Calculated properties

According to HSE06@PBE, rhombohedral KAsF6 (space group R-3) (+1.5% uniaxial strain along [11-20]) has a computed minimum direct energy gap of 7.263 eV.

According to HSE06@PBE, MgCdZn2Se4 (space group Pm) (+1.6% biaxial strain in the (001) plane) has a computed minimum direct energy gap of 1.890 eV.

According to HSE06@PBE, BiTeCl (bismuth tellurochloride) (space group P6₃mc) (+2% biaxial strain in the (0001) plane, other dimensions held) has a computed minimum direct energy gap of 1.646 eV. Experimentally, unstrained BiTeCl (polar hexagonal layered, P63mc) has a band gap of 0.7 eV (optical spectroscopy).

At the HSE06 hybrid DFT level, TiZrHf₂O₈ (space group C222) (+1.5% biaxial strain in the (001) plane, other dimensions held) shows a computed minimum direct energy gap of 4.571 eV.

At the HSE06@PBE level, ZnCdS₂ (space group R3m) shows a computed minimum direct energy gap of 2.206 eV.

According to GW (G₀W₀@PBE), GeSi₂ (space group Imm2) has a computed minimum direct energy gap of 1.559 eV.

At the DFT-LDA level, KAlF₄ (potassium tetrafluoroaluminate) (space group I-4m2) shows a computed minimum direct energy gap of 6.557 eV.

According to PBE+D3(BJ), an isolated sheet of AlInCdTe₄ has a computed minimum direct energy gap of 0.302 eV.

At the AM05 level, CdPt₃O₆ (space group Cmmm) (on the lattice of Pt3ZnO6) shows a computed minimum direct energy gap of 0.275 eV.

At the PBEsol+U level, emplectite (BiCuS₂) shows a computed minimum direct energy gap of 0.793 eV. Experimentally, it has a band gap of 1.65 eV (approximate value).

According to revTPSS, Sc₂O₃ (scandium oxide) (space group P4₂/mcm) has a computed minimum direct energy gap of 0.502 eV. Experimentally, Sc2O3 (cubic, Ia-3) has a band gap of 6.0 eV.

According to HSE06@PBE, Al₄GaInP₆ (space group C222) (-1.5% uniaxial strain along [010]) has a computed minimum direct energy gap of 2.329 eV.

According to HSE06@PBE, Li8PbO6 (space group R-3) (-2% biaxial strain in the (11-20) plane) has a computed minimum direct energy gap of 4.348 eV.

At the HSEsol level, Al₃LuO₆ (space group R3) (-0.8% uniaxial strain along [1-100]) shows a computed minimum direct energy gap of 6.699 eV.

According to DFT (PBEsol), SrBi2TiO6 (space group R32) has a computed minimum direct energy gap of 0.706 eV.

At the DFT-LDA level, PtSnS₄ (space group P-3m1) (+0.75% biaxial strain in the (0001) plane) shows a computed minimum direct energy gap of 1.125 eV.

At the DFT (PBE) level, AlYPAs (space group Pmm2) (at 1 GPa) shows a computed minimum direct energy gap of 0.799 eV.

According to PBE0@PBE, Sr₂PbO₄ (strontium orthoplumbate) (space group Pbam) has a computed minimum direct energy gap of 3.555 eV. Experimentally, it has an optical gap of 1.75 eV (roughly, at room temperature, by diffuse reflectance, on a powder).

According to HSE06 hybrid DFT, alpha-titanium nitride bromide (space group Pmmn) (-3% uniaxial strain along [001]) has a computed minimum direct energy gap of 1.569 eV.

According to DFT-LDA, cubic potassium hexachlorotellurate (space group Fm-3m) (at 2 GPa) has a computed minimum direct energy gap of 2.358 eV.

At the PW91 level, Zn₂Mg₂S₃Se (space group Amm2) shows a computed minimum direct energy gap of 2.074 eV.

According to r²SCAN+D3(BJ)-ATM, GaAl2Sb3 (space group P3m1) has a computed minimum direct energy gap of 0.932 eV.

According to r2SCAN meta-GGA, HfAg₄Se₂S₂ (space group P-42₁m) has a computed minimum direct energy gap of 1.706 eV.

At the DFT (PBE) level, NaYZr2O6 (space group Amm2) (at 1.5 GPa) shows a computed minimum direct energy gap of 3.869 eV.